DFT results

Ac4PdTl12 (space group Im-3m)
functional: PBEsol, at 300 K with vibrations
PBEsol volume at 300 K including vibrational effects: 28.85 A^3/atom

Pa2CuSi3 (space group P-6m2)
functional: PBEsol, at 300 K with vibrations
PBEsol volume at 300 K including vibrational effects: 18.11 A^3/atom

zircon-type hafnium silicate
functional: PBEsol, at 300 K with vibrations
PBEsol volume at 300 K including vibrational effects: 10.85 A^3/atom
measured: volume 10.73 Å³/atom (diffraction)

L10 MgIn
functional: PBEsol, at 300 K with vibrations
PBEsol volume at 300 K including vibrational effects: 23.05 A^3/atom
measured: volume 23.03 Å³/atom (diffraction)

Mo4PdP5 (space group P63/mmc)
functional: PBEsol, at 300 K with vibrations
PBEsol volume at 300 K including vibrational effects: 14.44 A^3/atom

skutterudite iridium triphosphide
functional: PBEsol, at 300 K with vibrations
PBEsol volume at 300 K including vibrational effects: 16.16 A^3/atom

ErMg (space group Pm-3m)
functional: PBEsol, at 300 K with vibrations
PBEsol volume at 300 K including vibrational effects: 25.99 A^3/atom
measured: volume 26.49 Å³/atom (diffraction)

Dy3InN (space group Pm-3m)
functional: PBEsol, at 300 K with vibrations
PBEsol volume at 300 K including vibrational effects: 21.63 A^3/atom
measured: volume 21.92 Å³/atom (diffraction)

rock-salt calcium selenide
functional: PBEsol, at 300 K with vibrations
PBEsol volume at 300 K including vibrational effects: 25.64 A^3/atom

Zr3Nb2Si3B (space group P6_3/mcm)
functional: PBEsol, at 300 K with vibrations
PBEsol volume at 300 K including vibrational effects: 16.04 A^3/atom

BaTaNbO6 (space group P3c1)
functional: PBEsol, at 300 K with vibrations
PBEsol volume at 300 K including vibrational effects: 15.48 A^3/atom

Ti2BC (space group Cmcm)
functional: PBEsol, at 300 K with vibrations
PBEsol volume at 300 K including vibrational effects: 10.41 A^3/atom

TmTl6 (space group Fm-3m)
functional: PBEsol, at 300 K with vibrations
PBEsol volume at 300 K including vibrational effects: 28.94 A^3/atom

NdGaSb2 (space group I-42d)
functional: PBEsol, at 300 K with vibrations
PBEsol volume at 300 K including vibrational effects: 26.11 A^3/atom

filled skutterudite LaRu4P12
functional: PBEsol, at 300 K with vibrations
PBEsol volume at 300 K including vibrational effects: 15.35 A^3/atom

Pd2SbTe (space group P-6m2)
functional: PBEsol, at 300 K with vibrations
PBEsol volume at 300 K including vibrational effects: 20.89 A^3/atom

Zr3Si2 (space group P4/mbm)
functional: PBEsol, at 300 K with vibrations
PBEsol volume at 300 K including vibrational effects: 18.35 A^3/atom

yttrium sulfide (space group C2/m)
functional: PBEsol, at 300 K with vibrations
PBEsol volume at 300 K including vibrational effects: 25.23 A^3/atom
measured: Y2S3 (P21/m): volume 23.57 Å³/atom (293 K, diffraction)

Al4NbCN4 (space group P3m1)
functional: PBEsol, at 300 K with vibrations
PBEsol volume at 300 K including vibrational effects: 10.77 A^3/atom

Ca4Ir7As6 (space group Im-3m)
functional: PBEsol, at 300 K with vibrations
PBEsol volume at 300 K including vibrational effects: 16.89 A^3/atom

C14 Laves phase Na2Ba
functional: PBEsol, at 300 K with vibrations
PBEsol volume at 300 K including vibrational effects: 45.31 A^3/atom
measured: volume 47.33 Å³/atom (diffraction)

titanium diphosphide (space group P4/nmm)
functional: PBEsol, at 300 K with vibrations
PBEsol volume at 300 K including vibrational effects: 13.98 A^3/atom

NbIr3 (space group Pm-3m)
functional: PBEsol, at 300 K with vibrations
PBEsol volume at 300 K including vibrational effects: 14.71 A^3/atom
measured: volume 14.75 Å³/atom (diffraction)

NaHfZr2N4 (space group Cmmm)
functional: PBEsol, at 300 K with vibrations
PBEsol volume at 300 K including vibrational effects: 11.95 A^3/atom

Mg2Pd5Hg2Zn (space group P4/mmm)
functional: PBEsol, at 300 K with vibrations
PBEsol volume at 300 K including vibrational effects: 15.93 A^3/atom

SrAu4Cd2 (space group I4/mmm)
functional: PBEsol, at 300 K with vibrations
PBEsol volume at 300 K including vibrational effects: 20.76 A^3/atom

KBaP (space group P63/mmc)
functional: PBEsol, at 300 K with vibrations
PBEsol volume at 300 K including vibrational effects: 30.92 A^3/atom

Al8C3N4 (space group R-3m)
functional: PBEsol, at 300 K with vibrations
PBEsol volume at 300 K including vibrational effects: 11.15 A^3/atom
measured: volume 10.93 Å³/atom (diffraction)

PaZrTc2 (space group Fm-3m)
functional: PBEsol, at 300 K with vibrations
PBEsol volume at 300 K including vibrational effects: 18.42 A^3/atom

Ba7Sr (space group Cmmm)
functional: PBEsol, at 300 K with vibrations
PBEsol volume at 300 K including vibrational effects: 58.20 A^3/atom

Li2LaIn (space group Fm-3m)
functional: PBEsol, at 300 K with vibrations
PBEsol volume at 300 K including vibrational effects: 22.21 A^3/atom

La3Th5P8 (space group C2/m)
functional: PBEsol, at 300 K with vibrations
PBEsol volume at 300 K including vibrational effects: 25.35 A^3/atom